{"formula": "wurtzite cadmium monosulfide", "xc": "WC", "volume per atom [Å3/atom]": 25, "experiment": "volume = 25.12 Å³/atom (diffraction)"}
{"formula": "HfZrTiN3", "sg": "Imm2", "xc": "rev-vdW-DF2", "volume per atom [Å3/atom]": 11}
{"formula": "Zn2SSe", "sg": "P3m1", "xc": "r2SCAN", "remark": "without LO-TO splitting", "top zone-centre optical mode [cm-1]": 333}
{"formula": "Bi2RuAlO6", "sg": "P4/mmm", "case": "at a pressure of 8 GPa", "xc": "r2SCAN", "DOS within ~0.2 eV of EF [states/eV per atom]": 0.203, "spin polarization ratio near the Fermi energy [%]": -61.77, "largest single-site spin moment (m_max) [μB]": 0.929}
{"formula": "berndtite (stannic sulfide)", "sg": "P-3m1", "case": "biaxially strained by -3.6% in the (0001) plane", "xc": "PBE+D3(BJ)", "calculated band gap [eV]": 1.3, "experiment": "SnS2 (P-3m1): band gap = 2.2 eV (n-type)"}
{"formula": "TiSiC2", "sg": "P3m1", "xc": "GW (G0W0 from PBE)", "calculated band gap [eV]": 1.7}
{"formula": "PdS", "sg": "Fm-3m", "xc": "PBE", "bulk modulus [GPa]": 125}
{"formula": "Pd3Ge", "sg": "Fm-3m", "case": "at a pressure of 15 GPa", "xc": "PBEsol", "DOS within ~0.2 eV of EF [states/eV per atom]": 0.436, "mean magnitude of the group velocity on the Fermi surface [10⁵ m/s]": 7.588, "C11 [GPa]": 250.1, "C12 [GPa]": 276.9, "C44 [GPa]": 61.67}
{"formula": "YScTa2O8", "sg": "P2", "case": "biaxially strained by +0.8% in the (001) plane", "xc": "PBE", "remark": "doubtful", "hole effective mass (harmonic mean over directions) [m_e]": 2.749}
{"formula": "W", "sg": "Im-3m", "xc": "PBE", "C44 [GPa]": 142.4, "polycrystalline Poisson's ratio ν (Hill average)": 0.290, "speed of sound (longitudinal, polycrystalline) [km/s]": 5.147, "transverse elastic wave velocity in the polycrystal [km/s]": 2.801, "Debye characteristic temperature from elastic data [K]": 368.1, "experiment": "C44 = 152.7 GPa (single crystal, 293 K, ultrasonic), Poisson's ratio = 0.28 (wire), longitudinal speed of sound = 5.17 km/s, transverse speed of sound = 2887 m/s (293 K), Debye temperature = 405 K"}
{"formula": "zirconium titanate", "sg": "Cmmm", "case": "+1.6% biaxial strain in (100), no Poisson relaxation", "xc": "PET-MAD-S 1.6 (machine-learned potential)", "strain energy Es [meV/atom]": 10.16, "direction-averaged in-plane stress σip (positive for tension) [GPa]": 8.486}
{"formula": "SnGeC2", "sg": "Cm", "xc": "optB88-vdW", "hole effective mass (harmonic mean over directions) [m_e]": 0.372}